First-principles data

Zr4FePt in I422
functional: r²SCAN
modulus of rigidity: 21 GPa
elastic modulus: 59 GPa

Zn2GeS4 in I-42m
functional: HSEsol, of the electrons alone, at long wavelengths
double refraction: 0.033
RI: 2.299

ThTaC2 in Pnma
functional: r²SCAN
highest Γ-point phonon frequency without LO–TO splitting: 645 cm-1
lowest optical phonon frequency: 76 cm-1
rms vibrational wavenumber: 358 cm-1

(131) Mg3Zn2Ga3 surface in Cmcm
functional: r²SCAN
vacuum work function: 4.09 eV

RbSb in P212121, temperature: 600, carriers: holes, doping: 19
functional: r²SCAN
longitudinal elastic stiffness given to AMSET: 20 GPa

Mn2Fe21B6 in Fm-3m
functional: r²SCAN
V/N: 10.5 Å³/atom

Sr2AlNbO6 in Fm-3m
functional: HSE06, on the structure from r2SCANh, of the electrons alone, at long wavelengths
n (HSE06): 2.009
Δn (HSE06): 0.000

Ti3Pd2 in I4/mmm
functional: r²SCAN
max. atomic moment: 0.75 μ_B
magnetization: 0.00 T
absolute spin polarisation at the Fermi level: 0.00 %
energy by which FM order is favored over the best competing order: -6 meV per magnetic atom

MnFe3Al4 in P4/mmm
functional: PBEsol
remark: the magnetic order is undecided
magnetic moment per atom: 0.04 Bohr magnetons per atom

rutile tin(IV) oxide in P42/mnm
functional: r2SCAN+rVV10
max. principal κL (300 K, BTE, r2SCAN): 59.90 W/(m K)

SrMg2Sb2 in P-3m1
functional: r²SCAN
V/N: 30.4 Å³/atom
expt.: volume = 29.96 Å³/atom (diffraction)

NaNi4(CO3)3(OH)3·3H2O in P63
functional: r2SCAN+U
max. atomic moment: 1.71 μ_B
magnetization: 0.00 T
energy by which FM order is favored over the best competing order: -9 meV per magnetic atom